When Al4AsPSb2 (space group Pm, no. 6) is calculated with PBE, the average distance from the Al site to its 4 nearest neighbors is 2.567 Å. We ran PBE on Nb3TaC4 (space group C2/m, no. 12) and found that its mean atomic volume is 11.2 Å³/atom. We ran PET-OMat-S+D3(BJ) (machine-learned potential) on beta-GaS (space group P6_3/mmc, no. 194) (under biaxial strain of +1.6% in the (0001) plane) and found that its mean atomic volume is 22.1 Å³/atom. Experimentally, unstrained GaS (P63/mmc) has a volume of 21.57 Å³/atom (diffraction). We ran HSE06@PBE on AlGa2P3 (space group P3m1, no. 156) (uniaxial strain ε = +1.2% along [1-100]) and found that its calculated min. direct gap is 2.706 eV. When SnFeCu2Se4 (space group I-42m, no. 121) (uniaxial strain ε = -0.5% along [110]) is calculated with MACE-MPA-0 (machine-learned potential), the strain energy is 0.094 meV per atom and the uniaxial normal stress (compression negative) is -0.258 GPa. We ran rev-vdW-DF2 on Ge4Se3S (space group Pc, no. 7) and found that its mean atomic volume is 22.9 Å³/atom. When Rh3La7 (space group P6_3mc, no. 186) is calculated with r²SCAN, the mean atomic volume is 29.4 Å³/atom. We ran PBEsol on B2NAs (space group P-4m2, no. 115) and found that its mean atomic volume is 9.5 Å³/atom. We ran PET-OMat-S (machine-learned potential) on Zn4S3Se (space group Pm) and found that its mean atomic volume is 21.0 Å³/atom. We ran PBE on W4GeSi7 (space group Pm) and found that its shortest W–neighbor distance in the first coordination shell is 2.590 Å and its longest center-to-vertex distance in the W coordination polyhedron is 2.709 Å. We ran PBEsol on delafossite AlAuO2 (space group R-3m, no. 166) and found that its calculated bandgap energy is 0.64 eV. We ran EAM (force field) on AlCo (space group Pmm2, no. 25) (uniaxial strain ε = -2.25% along [001]) (remark: doubtful: it relaxed to a cell whose proportions differ from the given one's by over 8%) and found that its strain energy is 2.172 meV per atom and its uniaxial normal stress (compression negative) is -2.575 GPa. We ran PBEsol on rock-salt ScP (space group Fm-3m, no. 225) and found that its bulk modulus K is 105 GPa. We ran PBE on KSrCO3F (space group P-6m2) and found that its calculated bandgap energy is 4.08 eV. Experiment gives it an optical gap of 6.36 eV (single crystal, UV transmission cut-off wavelength). When SnSiO4 (space group C2, no. 5) (under biaxial strain of -1% in the (001) plane) is calculated with PBE (remark: doubtful), the harmonic average of the effective mass of holes over crystal directions is 6.748 mₑ. When YKS2 (space group R-3m, no. 166) (under biaxial strain of +3% in the (0001) plane) is calculated with PBE, the static ε_r is 13.7. When TiWO4 (space group Cmmm, no. 65) is calculated with LDA, the formation enthalpy is -2.80 eV atom⁻¹. When SiWO5 (space group Pm, no. 6) (under biaxial strain of +1% in the (001) plane) is calculated with PBE (remark: doubtful), the average electron effective mass is 1.97 mₑ. When Mo2Co21B6 (space group Fm-3m) is calculated with PBE, the mean atomic volume is 9.8 Å³/atom. When a 2D sheet of MoS2 (uniaxial strain of -2% parallel to the shortest primitive vector) is calculated with PBE (remark: without LO-TO splitting), the highest Γ-point phonon frequency is 462 1/cm. We ran LDA on TiZrHf2O8 (space group P-42m, no. 111) (remark: doubtful) and found that its average electron effective mass is 1.89 mₑ. When Ga2InPAs2 (space group P3m1, no. 156) is calculated with MACE-MPA-0 (machine-learned potential), the mean atomic volume is 24.7 Å³/atom. We ran MACE-MPA-0 (machine-learned potential) on CuPt-ordered In2PAs (space group R3m, no. 160) (remark: without LO-TO splitting) and found that its highest Γ-point phonon frequency is 290 1/cm. When 2H-SiC (biaxially strained by +1% in the (0001) plane, cell otherwise fixed) is calculated with r²SCAN, the calculated bandgap energy is 2.80 eV. In the lab, unstrained SiC (2H, P63mc) shows a band gap of 3.3 eV (indirect). When NiMo (space group R-3m, no. 166) (fixed MoCu cell) is calculated with PBEsol, the average distance from each atom to its closest neighbor is 2.641 Å and the average distance from the Ni site to its 12 nearest neighbors is 2.682 Å. We ran PBE on CoTe (space group P6_3/mmc, no. 194) (remark: doubtful) and found that its formation enthalpy is 0.03 eV atom⁻¹. In experiments on CoTe (P63/mmc), the formation enthalpy is -37.6 kJ/mol (NiAs type, 298 K). When Ta2O5 (space group Pmm2, no. 25) is calculated with optB88-vdW, the harmonic average of the effective mass of holes over crystal directions is 1.820 mₑ. When Ga2Zn2Sr (space group P4/nmm, no. 129) is calculated with PBE, the mean atomic volume is 20.9 Å³/atom. We ran PET-MAD-S 1.6 (machine-learned potential) on BaNiS2 (space group P4/nmm) (+2% uniaxial strain along [001], other dimensions held) and found that its strain energy is 2.403 meV per atom and its uniaxial normal stress (compression negative) is 1.718 GPa. We ran PBEsol on FeBiO3 (space group R3c, no. 161) (remark: not the ground state) and found that its mean atomic volume is 11.5 Å³/atom. When FeBiO3 (R3c) is measured, the volume is 12.46 Å³/atom (298 K, diffraction). When WSeTe (space group P6_3mc, no. 186) is calculated with PBE+D3(BJ), the formation enthalpy is -0.29 eV atom⁻¹. We ran PBE on Nb2TaHfN4 (space group P3m1, no. 156) (P3m1-type order, 10% pairs of dissimilar atoms) (remark: doubtful: the average over energy may be far from the value at the Fermi level itself, and can even change the other way) and found that its density of states within about 0.4 eV of the Fermi energy is 0.260 states/eV per atom.